DFT results

When BaCaPCl (R3m) is calculated with GGA-PBEsol, the calculated smallest direct gap is 1.315 eV. We ran GGA-PBEsol on CaAt2 (calcium astatide) (P-3m1) (+3% biaxial strain in the (0001) plane) and found that its mean electron effective mass is 0.21 m_e. We ran GGA-PBEsol on La2NAs (P4/mmm) and found that its elastic Debye temperature is 331.6 K. We ran HSE06 hybrid DFT on ZnPbHg6S8 (Pm) and found that its calculated band gap is 0.90 eV. We ran TM on BaSrY2O5 (P-1) (P-1 order with 100% unlike pairs) (remark: doubtful: it includes the strain energy of another functional's geometry) and found that its energy relative to the Cm order is -3.903 meV/atom. We ran DFT-LDA on ZrNi2Si2 (I4/mmm) (+1% biaxial strain in the (100) plane) and found that its density of states within about 0.2 eV of the Fermi level is 0.594 states/eV per atom. We ran PET-OMAD-S (machine-learned potential) on MgNbCu4 (F-43m) and found that its longitudinal speed of sound in a polycrystal is 5.164 km/s, its transverse speed of sound in a polycrystal is 2.731 km/s and its elastic Debye temperature is 382.4 K. When V2MoAl (P42/mmc) (-1% uniaxial strain along [110]) is calculated with r2SCAN meta-GGA, the calculated band gap is 0.00 eV. We ran r2SCAN meta-GGA on CuRh2Se4 (Fd-3m) and found that its density of states within about 0.4 eV of the Fermi level is 0.448 states/eV per atom. We ran GGA-PBEsol on Np2Te5 (P42/nmc) (+1.5% uniaxial strain along [110], other dimensions held) (remark: doubtful: the k-mesh, or the interpolation on it, may be too coarse) and found that its largest spin moment on one atom is 3.454 μB. We ran EAM (force field) on Co3Pt2Pd5 (P4/mmm) and found that its lowest optical phonon at the zone centre (negative if imaginary) is 42.66 cm⁻¹. When PbPd6Bi (Amm2) is calculated with HSE06 hybrid DFT, the density of states within about 0.4 eV of the Fermi level is 0.344 states/eV per atom. We ran HSE06 hybrid DFT on Rb2CuAuCl2Br4 (I4/mmm) and found that its lattice constant a is 7.644 Å, its lattice constant c is 10.93 Å, its density is 4.274 g/cm³ and its mean distance to the nearest neighbour is 2.644 Å. When Zn6S2Se3Te (Pm) is calculated with r2SCAN meta-GGA, the volume is 22.5 Å³/atom. When YRh2GeP (I4mm) is calculated with HSE06 hybrid DFT, the formation energy is -1.23 eV/atom. When C2H2N6O4 (P21/c) is calculated with r2SCAN+D3(BJ), the shortest distance from C to its first shell of neighbours is 1.085 Å and the longest distance from C to its first shell of neighbours is 1.443 Å. We ran GFN1-xTB (tight binding) on B6NP5 (Pmm2) (+1.5% biaxial strain in the (001) plane) and found that its mean electron effective mass is 0.97 m_e. We ran r2SCAN meta-GGA on Sr2La2ZnW2O12 (R-3) (remark: doubtful) and found that its mean electron effective mass is 2.21 m_e. When Co4Pd3Ni2 (C2/m) is calculated with r2SCAN meta-GGA, the volume is 12.3 Å³/atom. We ran AM05 on BaCuSO (Pmmm) and found that its volume is 19.9 Å³/atom. We ran HSE06 hybrid DFT on Ba2CdBi2 (Cmc21) and found that its lattice constant a is 5.019 Å, its lattice constant b is 18.71 Å, its lattice constant c is 8.557 Å, its density is 6.653 g/cm³ and its mean distance to the nearest neighbour is 3.219 Å. When H6InGaN2F6 (Cm) (+2% biaxial strain in the (001) plane, other dimensions held) is calculated with DFT-LDA (remark: doubtful), the hole mass (harmonic mean over directions) is 4.472 m_e. We ran revTPSS on Ag3P11 (Cm) (at 4.5 GPa) and found that its volume is 18.9 Å³/atom. Measurements on Ag3P11 (Cm) at ambient pressure find a volume of 20.31 Å³/atom (diffraction). We ran MN15-L on tetragonal PbBi2Ta2O9 and found that its mean electron effective mass is 0.45 m_e.